Calculated properties

DFT-PBEsol run on SrGaB2O6 in R-3 (remark: without LO-TO splitting) finished: highest optical phonon frequency at Γ = 1223 cm-1
hybrid DFT (HSE06) run on Ag1 Ge1 Hg1 Na1 S1 Se3 in P1, -1% biaxial strain in the (010) plane (remark: without LO-TO splitting) finished: highest optical phonon frequency at Γ = 371 cm-1
DFT (r2SCAN) run on dihafnium nitride (Hf₂N) in I4₁/amd (remark: without LO-TO splitting) finished: highest optical phonon frequency at Γ = 536 cm-1
r2SCAN+rVV10 run on ottemannite Sn2S3 in Pnma, -1.5% biaxial strain in the (001) plane, other dimensions held (remark: without LO-TO splitting) finished: highest optical phonon frequency at Γ = 329 cm-1
DFT-PBEsol run on tetragonal zirconia, +3% shear strain between [100] and [001] (remark: without LO-TO splitting) finished: highest optical phonon frequency at Γ = 640 cm-1; vs expt.: unstrained ZrO2 (tetragonal, P42/nmc): highest zone-centre phonon 648 cm⁻¹ (powder, Raman spectroscopy)
PET-OMAD-S (machine-learned potential) run on C2 Mg4 Sb1 Sn1 in P6̄m2 (remark: without LO-TO splitting) finished: highest optical phonon frequency at Γ = 501 cm-1
DFT-PBEsol run on Mo3 Nb5 in P4/mmm, at 1.5 GPa (remark: without LO-TO splitting) finished: highest optical phonon frequency at Γ = 258 cm-1
hybrid DFT (HSE06) run on Mo3 V2 in R3̄m (remark: without LO-TO splitting) finished: highest optical phonon frequency at Γ = 282 cm-1
DFT-PBEsol run on N1 Pt1 V3 in Pm3̄m (remark: without LO-TO splitting) finished: highest optical phonon frequency at Γ = 726 cm-1
DFT (r2SCAN) run on GaGeP in P3m1, +4.5% shear strain between [0001] and [11-20] (remark: without LO-TO splitting) finished: highest optical phonon frequency at Γ = 378 cm-1
PET-OMAD-S (machine-learned potential) run on Sc8Zr2ZnHg in I4/mmm, -1% uniaxial strain along [110] (remark: without LO-TO splitting) finished: highest optical phonon frequency at Γ = 211 cm-1
DFT (r2SCAN) run on Ag2 As1 Cu1 Se4 in I4̄ (remark: without LO-TO splitting) finished: highest optical phonon frequency at Γ = 244 cm-1
rVV10 run on F2 O6 P2 Zr1 in P3̄m1 (remark: without LO-TO splitting) finished: highest optical phonon frequency at Γ = 1097 cm-1
DFT (r2SCAN) run on Au1 Mg4 Pd2 Rh1 in R3̄m (remark: without LO-TO splitting) finished: highest optical phonon frequency at Γ = 300 cm-1
DFT-PBEsol run on Zr2MoMg in P4/mmm (remark: without LO-TO splitting) finished: highest optical phonon frequency at Γ = 255 cm-1
DFT-PBEsol run on antimony pentasulfide (Sb₂S₅) in C2/c (remark: without LO-TO splitting) finished: highest optical phonon frequency at Γ = 338 cm-1